Calculated properties

r2SCAN run on Pb3S2Se in C2/c finished: average volume per atom = 28 Å³ per atom
r²SCAN+rVV10 run on BaCa2F6 in Immm finished: average volume per atom = 15 Å³ per atom
rVV10 run on GeCl2 in P212121 finished: average volume per atom = 27 Å³ per atom
HSE12s run on InNb3 in #123 finished: average volume per atom = 19 Å³ per atom [experiment: InNb3 (Pm-3n): volume = 18.64 Å³/atom (diffraction)]